First-principles data

| Formula | Space group | Case | Functional | Remark | Result | observed |
|---|---|---|---|---|---|---|
| (0001)-oriented CrVB4 surface | P6/mmm, #191 | slab: large | learned potential, on a structure that it relaxed and DFT didn't | - | MLIP adsorption energy of S (MLIP-relaxed structure, no DFT relaxation) -2.91 eV | - |
| Cr4Sn3CP8O32 | Cm, #8 | - | r2SCAN+U | - | ρ_calc 3.92 g/cc; E_hull (compound itself excluded from the hull) 201 meV/atom | - |
| Cr2O5P | C2/c, #15 | - | r2SCAN+U+rVV10 | - | bulk modulus B 166 GPa | - |
| C40 CrSi2 | - | - | G0W0 with the Wannier-Mott model (from r2SCAN) | with the binding by the Wannier-Mott model | lowest direct exciton energy (G0W0+BSE) 0.73 eV | - |
| Be2ZnS3 | Fdd2, #43 | - | r2SCAN | - | bulk modulus B 90 GPa | - |
| Ga2PdTb | Cmcm, #63 | - | r2SCAN | - | rigidity modulus 55 GPa; Young's modulus (Y) 140 GPa | - |
| DyPdAuSi2 | I-4m2 | (112) surface | r2SCAN | - | workfunction 4.4 eV | - |
| scheelite-type ScVO4 | I41/a | start: r²SCAN | GW (G0W0@r2SCAN) | - | theoretical E_gap 4.1 eV | ScVO4 (I41/amd): optical gap 3.49 eV (77 K, lowest band of the luminescence excitation spectrum) |
| NiPt2Ge | Immm, #71 | no spin | r2SCAN | - | ρ_calc 15.57 g/cc; cohesive energy 5.19 eV/atom; density of states at the Fermi energy 0.495 per eV per atom | - |
| Cs2OHCl | P2_1/m, #11 | - | r2SCAN+rVV10 | - | heat of formation -1.8 eV/atom | - |
| TeSeO4 | Cc, #9 | - | HSE06 | - | theoretical E_gap 4.2 eV | - |
| Mn2Si | Pnma, #62 | - | r2SCAN | - | theoretical E_gap 0.0 eV | - |
| LuSc(BO3)2 | R-3 | (10-14) surface, slab: large | the study of adsorption in HSE06 (starting from r2SCAN's structures) | - | H2O adsorption energy (HSE06) -1.22 eV | - |
| Al2O3 | Pbcn | Fe on Al's site | the study of a defect in HSE06 (with r2SCAN's lattice and size correction) | - | HSE06 donor ionization energy 6.58 eV; HSE06 acceptor ionisation energy of the defect, measured from the top of the valence band 3.82 eV; deepest defect level from the nearest band edge (HSE06) 3.67 eV | - |
| AuTc2Hf3 | P4/mmm, #123 | - | r2SCAN | - | surface energy of the most stable facet and termination 1.52 J m⁻²; work function of the most stable termination of the lowest-energy surface 4.75 eV | - |
| Ag2SeO4 | Fddd, #70 | - | r2SCAN | - | bulk modulus B 63 GPa | - |